Q: What does DFT (PBE) give for yttrium-site strontium (SrY) (4-fold site) in trigonal LaLuO6Y2 in P3m1, no. 156 (substitution level 1/6)?
A: The largest atomic spin magnetic moment is 0.126 μB.

Task: estimate the DFT (PBEsol) result for a neutral La-on-Rb antisite in RbLaS2 in R-3m (under -2% of biaxial strain in the (0001) plane, 28-atom cell).
Answer: largest atomic spin magnetic moment 0.010 μB

Task: estimate the DFT (PBEsol) result for a (001)-oriented cubic GaS8V4 surface in F-43m, no. 216 (4.8 Å thick layer).
Answer: largest atomic spin magnetic moment 0.681 μB

Task: estimate the DFT (PBE) result for lithium-site palladium (PdLi) in cubic Ag3I4Li in P-43m, no. 215 (substitution level 1/4).
Answer: largest atomic spin magnetic moment 0.465 μB

Q: What does DFT (PBE) give for tetragonal MnTe2Zn in P-4m2, no. 115?
A: The largest atomic spin magnetic moment is 4.585 μB.

Q: What does r2SCAN meta-GGA give for rhombohedral CrO3V in R3c, no. 161 (remark: not the ground state)?
A: The largest atomic spin magnetic moment is 2.967 μB.

In the lab, FeCl3 (R-3) shows an ordered moment of 4.3 μB (for Fe, 4.2 K, neutron diffraction).
Q: What does r²SCAN+rVV10 give for BiI3-type iron trichloride (remark: not the ground state)?
A: The largest atomic spin magnetic moment is 3.990 μB.

Measurements on MnAl2O4 (Fd-3m) find an ordered moment of 3.7 μB (spinel, for Mn, neutron diffraction).
Task: estimate the PW91+U result for galaxite (manganese(II) aluminate).
Answer: largest atomic spin magnetic moment 4.564 μB

Q: What does DFT (PBE) give for tetragonal Fe2NiRu in P4/mmm, no. 123?
A: The largest atomic spin magnetic moment is 2.253 μB.

Q: What does vdW-DF-C09 give for a (100)-oriented triclinic BaFe2O8P2 surface in P-1, no. 2 (4.0 Å thick layer)?
A: The largest atomic spin magnetic moment is 3.550 μB.

Q: What does PW91 give for rhombohedral CoNiO6Ti2 in R3, no. 146 (remark: not the ground state)?
A: The largest atomic spin magnetic moment is 2.495 μB.

Task: estimate the HSEsol result for a sheet of CrNbSeS3.
Answer: largest atomic spin magnetic moment 2.905 μB

Task: estimate the PBE+D3(BJ) result for an atomically thin sheet of rhombohedral Bi2MnTe4 in R-3m, no. 166 (1L).
Answer: largest atomic spin magnetic moment 4.171 μB

Experiment gives Sc2MnSe4 (Fd-3m) an ordered moment of 3.57 μB (for Mn, 1.25 K, neutron powder diffraction).
Task: estimate the r2SCAN meta-GGA result for Sc2MnSe4 in I41/amd.
Answer: largest atomic spin magnetic moment 4.395 μB

In the lab, Fe2O3 (α, corundum, R-3c) shows an ordered moment of 5 μB (for Fe).
Q: What does PBE+U give for Fe2O3 in R-3c?
A: The largest atomic spin magnetic moment is 4.163 μB.

Task: estimate the rVV10 result for rhombohedral Ag2Cl6Re in R-3, no. 148 (remark: not the ground state).
Answer: largest atomic spin magnetic moment 1.742 μB

Q: What does PBE+D3 give for a neutral As-on-In antisite in InGaAs2 in P3m1 (36-atom cell)?
A: The largest atomic spin magnetic moment is 0.000 μB.

Task: estimate the mBJ result for a neutral arsenic interstitial (As_i) in rhombohedral Al2AsP in R3m, no. 160 (cell size N_atoms = 28).
Answer: largest atomic spin magnetic moment 0.225 μB

Task: estimate the r²SCAN+D3(BJ)-ATM result for tetragonal IrK4O4 in I4/m, no. 87.
Answer: largest atomic spin magnetic moment 1.171 μB

Task: estimate the MS2 result for monoclinic Na2O3Ru in C2/m, no. 12.
Answer: largest atomic spin magnetic moment 1.456 μB

Task: estimate the DFT (PBE) result for yttrium-site titanium (TiY) in rhombohedral Al2BiO6Y in R32, no. 155 (substitution level 1/4).
Answer: largest atomic spin magnetic moment 0.907 μB

Q: What does DFT-LDA give for a neutral beryllium vacancy defect (VBe) (site 5 of 5) in monoclinic Be5O6Zn in Cm, no. 8 (cell size N_atoms = 36)?
A: The largest atomic spin magnetic moment is 0.244 μB.

Q: What does TPSS give for orthorhombic MgMnO4Pt in Imma, no. 74?
A: The largest atomic spin magnetic moment is 3.217 μB.

Q: What does DFT (PBE) give for a neutral magnesium vacancy defect (VMg) (site 3 of 3) in orthorhombic F8Mg3Zn in Pmmm, no. 47 (cell size N_atoms = 36)?
A: The largest atomic spin magnetic moment is 0.275 μB.

Task: estimate the PBE+D3(BJ) result for rhombohedral BrINi in R3m, no. 160.
Answer: largest atomic spin magnetic moment 1.257 μB

Q: What does r2SCAN meta-GGA give for monoclinic FFeO4Te in C2/c, no. 15 (remark: not the ground state)?
A: The largest atomic spin magnetic moment is 3.991 μB.

Task: estimate the HSE06 hybrid DFT result for an atomically thin sheet of sodium hexabromorhenate(IV).
Answer: largest atomic spin magnetic moment 2.650 μB

Task: estimate the PBE+D3(BJ) result for monoclinic chromous bromide in C2/m, no. 12 (remark: not the ground state).
Answer: largest atomic spin magnetic moment 3.478 μB

Task: estimate the DFT (PBE) result for a (010)-oriented orthorhombic vanadium(IV) oxide surface in Pnma, no. 62 (3.9 Å thick layer).
Answer: largest atomic spin magnetic moment 0.985 μB

Q: What does DFT-LDA give for an atomically thin sheet of rhombohedral chromic bromide (thickness of 2 layers)?
A: The largest atomic spin magnetic moment is 3.229 μB.

Q: What does DFT (PBEsol) give for a (0001) thin film of Co2Fe (~12 Å thick ({111} of the parent cubic lattice), outermost Co replaced by Pt)?
A: The largest atomic spin magnetic moment is 2.621 μB.

When CuCrO2 (R-3m) is measured, the ordered moment is 2.8 μB (single crystal, for Cr, 5 K, neutron diffraction).
Q: What does r2SCAN meta-GGA give for monoclinic copper(I) chromite in C2/m, no. 12?
A: The largest atomic spin magnetic moment is 2.808 μB.